Compound  Symmetry  Method  Remark  Result  experimental value
Au₄Ag₂MgLa  R3̄m  DFT (r2SCAN)  -  states at the Fermi level per eV per atom of its element (La 5d) 0.80; states at the Fermi level per eV per atom of its element (La 4f) 0.12; states at the Fermi level per eV per atom of its element (Ag 4d) 0.046; states at the Fermi level per eV per atom of its element (Au 5d) 0.058  -
Zn₆PdZr₂  P3̄m1  DFT (r2SCAN)  -  unscreened plasma energy of free electrons 3.45 eV; least unscreened plasma energy over polarisations 3.18 eV; lowest plasmon 13.60 eV; plasmonic quality −ε1/ε2 at 633 nm 0.29; sunlight absorbed by an opaque piece 38 %; daylight through a 10 nm film 28 %  -
LuFe4Ge2  Pnnm  DFT (r2SCAN)  -  shear modulus 65.6 GPa; Young's modulus 168 GPa; Poisson ratio 0.28; density 8.82 g/cm³; hydrostatic bulk modulus 124 GPa; universal anisotropy index 0.72  LuFe4Ge2 (ZrFe4Si2-type, P42/mnm): bulk modulus = 160 GPa (high-pressure powder x-ray diffraction)
La3Ga2Ge2  C2/m  DFT (r2SCAN)  -  quadrupole coupling size (Ge) 16.3 MHz; highest NQR line (Ge) 2.48 MHz  -
CrPdTe₄  C2/m  r2SCAN+rVV10  -  shear modulus 16.2 GPa; Young's modulus 43.4 GPa; Poisson ratio 0.34; density 7.26 g/cm³; hydrostatic bulk modulus 40.7 GPa; universal anisotropy index 1.8  -
ScAgSe₂  P2₁2₁2₁  r2SCAN shifted to the HSE06 gap  -  refractive index at long wavelengths 2.95; electronic permittivity 8.70; refractive index at 589 nm 3.51; birefringence at long wavelengths 0.103; birefringence at 589 nm 0.164; onset of direct absorption at 1 per μm 2.17 eV  -
VTeS  C2/m  r2SCAN+rVV10  -  electrons per atom (filled shells, S 3p) 4.5; band centre from the Fermi level (filled shells, S 3p) -3.93 eV  -
Np₂OCl₈  Immm  r2SCAN+rVV10  -  nearest neighbours (Np–O) 2.03 Å; nearest neighbours (Np–Cl) 2.46 Å  -
CrZrSe4  P2/m  hybrid DFT (HSE06)  -  theoretical band gap 0.00 eV  -
SnTl₂LiBr₅  Cmc2₁  hybrid DFT (HSE06)  -  theoretical least direct gap 3.07 eV; theoretical band gap with spin-orbit coupling 2.74 eV; theoretical least direct gap with spin-orbit coupling 2.96 eV  -
GaIrU  P6̄2m  DFT (r2SCAN)  -  mean Bader charge (U) 1.49 e; mean Bader charge (Ir) -1.64 e; mean Bader charge (Ga) 0.15 e  -
Bi₃O₇As  R3m  r2SCAN shifted to the HSE06 gap  -  refractive index at long wavelengths 2.19; electronic permittivity 4.79; refractive index at 589 nm 2.27; birefringence at long wavelengths 0.075; birefringence at 589 nm 0.090; Abbe number 19  -
In₂RhBa  Cmcm  DFT (r2SCAN)  metallic, and in good metals electrons carry most of the heat  electronic thermal conductivity by Wiedemann Franz at 300 K 24 W/(m K); bulk over shear modulus 1.95; longitudinal sound speed 3.27 km/s; transverse sound speed 1.80 km/s; mean sound speed 2.01 km/s; Debye temperature 202 K; minimum lattice thermal conductivity 0.43 W/(m K)  -
Pt₂CoTe₆  P3̄1m  r2SCAN+rVV10  -  absorption of a small sphere in water (400 to 700 nm) 14 μm²/μm³; absorption of a small sphere in water (700 to 1350 nm) 4.0 μm²/μm³  -
Np₃Tl₄LiTe₈  R3̄m  r2SCAN+rVV10  -  states at the Fermi level per eV per atom of its element (Tl 6s) 0.092; states at the Fermi level per eV per atom of its element (Tl 6p) 0.045; states at the Fermi level per eV per atom of its element (Np 6d) 0.16; states at the Fermi level per eV per atom of its element (Np 5f) 1.02; states at the Fermi level per eV per atom of its element (Te 5s) 0.005; states at the Fermi level per eV per atom of its element (Te 5p) 0.39  -
SnAg₉Mg₂  P4/mmm  DFT (r2SCAN)  -  theoretical band gap 0.00 eV  -